First-principles data

Q: What does r²SCAN give for MgMn2Hg2Te5 (magnesium manganese mercury telluride) [Cm] (ferromagnetic (010) sheets with alternating magnetization)?
A: The ρ is 5.812 g cm⁻³ and the avg. NN distance r_NN is 2.761 Å.

Task: estimate the r2SCAN+D4 result for borazine (BNH2) (external pressure of 0.5 GPa).
Answer: effective mass of electrons 1.65 m_0

Task: estimate the LDA result for Ti4O5 (titanium oxide) [I4/m] ((001) biaxial strain, ε = +2%).
Answer: average DOS within approximately ±0.2 eV of the Fermi level 0.502 states/eV per atom

Q: What does MACE-MPA-0 (machine-learned potential) give for SnO2 (tin oxide) [I-42d]?
A: The mean atomic volume is 22.9 Å3/atom.
When SnO2 (P42/mnm) is measured, the volume is 11.97 Å³/atom (diffraction).

Task: estimate the MACE-MPA-0 (machine-learned potential) result for Ga2AlB2As5 [Cm] ((010) biaxial strain, ε = +1%).
Answer: mean atomic volume 19.7 Å3/atom

Task: estimate the PBEsol result for L12 FePd3 (external pressure of 5 GPa).
Answer: average DOS within approximately ±0.2 eV of the Fermi level 0.895 states/eV per atom, spin polarization around the Fermi energy -51.89 % and maximum atom-resolved spin moment 3.297 Bohr magnetons
Experimentally, FePd3 (AuCu3 type, Pm-3m) at ambient pressure has an ordered moment of 2.73 μB (for Fe, literature value, atomic order possibly incomplete).

Task: estimate the r²SCAN result for Li2CaAg2As2 (lithium calcium silver arsenide) [R-3m] (uniaxial strain ∥ [0001]: +0.75%).
Answer: average DOS within approximately ±0.2 eV of the Fermi level 0.075 states/eV per atom, E(ε) − E(0) 0.194 meV atom⁻¹ and uniaxial stress (tension positive) 0.593 GPa

Q: What does SevenNet-l3i5+D3(BJ) (machine-learned potential) give for Rb2MgCdF6 [Fm-3m] (-1% biaxial strain in the (001) plane)?
A: The mean atomic volume is 15.3 Å3/atom.